Crystal & Space group & System & Method & Remark & Result & expt. \\
\hline
Cu2HgPbS4 & I-42m & -1% biaxial strain in the (001) plane & PET-OMat-S (machine-learned potential) & - & strain energy per atom 0.742 meV atom⁻¹; mean in-plane stress σ_∥ (positive = tensile) -0.539 GPa & - \\
monoclinic ordered GaSb0.5As0.5 & Cm & - & optPBE-vdW & - & V/N 27.2 Å^3/atom & - \\
monoclinic NaC2O2 & C2/m & - & evGW0@r2SCAN & - & theoretical smallest valence-to-conduction band gap at the same k-point 5.286 eV & - \\
tetragonal ordered CdS0.25Se0.75 & P-4m2 & - & PBEsol & - & ΔH_f -0.57 eV atom⁻¹ & - \\
tetragonal Fe8Co2SnGe & I4/mmm & - & HSE06 & - & ΔH_f -0.01 eV atom⁻¹ & - \\
tetragonal MgWRh2 & P4/mmm & biaxially strained by +4.5% in the (100) plane & LDA & - & average DOS within approximately ±0.2 eV of the Fermi level 0.708 states/eV per atom & - \\
B3PAsSb & P3m1 & - & PBEsol & - & m_e* 0.31 m₀ & - \\
rhombohedral Sn3Ge4 & R-3m & - & r2SCAN & - & unit cell dimension a 4.292 Å; lattice constant c 73.60 Å; volumetric mass density 5.486 g/cm³; mean nearest-neighbour distance 2.563 Å & - \\
monoclinic CsBeAs & C2/m & - & PBEsol & - & elastic-constant Debye temperature T_D 192.7 K & - \\
CuAuHgSiSe4 & I-4 & - & PBEsol & - & highest Γ-point phonon frequency of the simulation cell 381.3 1/cm; G_Hill 18.68 GPa; E_Hill 51.24 GPa; Voigt-Reuss-Hill Poisson ratio ν_VRH 0.371; longitudinal acoustic velocity (polycrystalline average) 3.615 km/s; polycrystalline shear wave velocity 1.635 km/s & - \\
trigonal RuW2AlN4 & P3m1 & - & r2SCAN & - & volumetric mass density 10.08 g/cm³; mean nearest-neighbour distance 1.927 Å; unit cell dimension a 2.984 Å; lattice constant c 11.79 Å; average distance from the Ru site to its 4 nearest neighbors 1.933 Å & - \\
tetragonal CoNi2Cu & P4/mmm & constrained to the CoPt2Cu lattice & WC & - & average DOS within approximately ±0.2 eV of the Fermi level 1.066 states/eV per atom; Fermi velocity averaged over the Fermi surface 2.797 10⁵ m/s; spin polarization near the Fermi level -66.42 %; maximum local spin moment 1.895 μ_B & - \\
rhombohedral YSc2AlN4 & R-3m & - & PBEsol & without LO-TO splitting & highest optical phonon frequency at Γ 663 1/cm & - \\
tetragonal hafnium oxide & - & +3% [001] uniaxial strain & PBEsol & without LO-TO splitting & highest optical phonon frequency at Γ 679 1/cm & unstrained HfO2 (P21/c): highest zone-centre phonon = 773 cm⁻¹ (Raman scattering) \\
rhombohedral YAl3 (yttrium trialuminide) & R-3m & - & PET-OMAD-S (machine-learned potential) & - & V/N 18.9 Å^3/atom & - \\
tetragonal YHf2Rh3 & P4/mmm & - & BEEF-vdW & - & bulk modulus K 138 GPa & - \\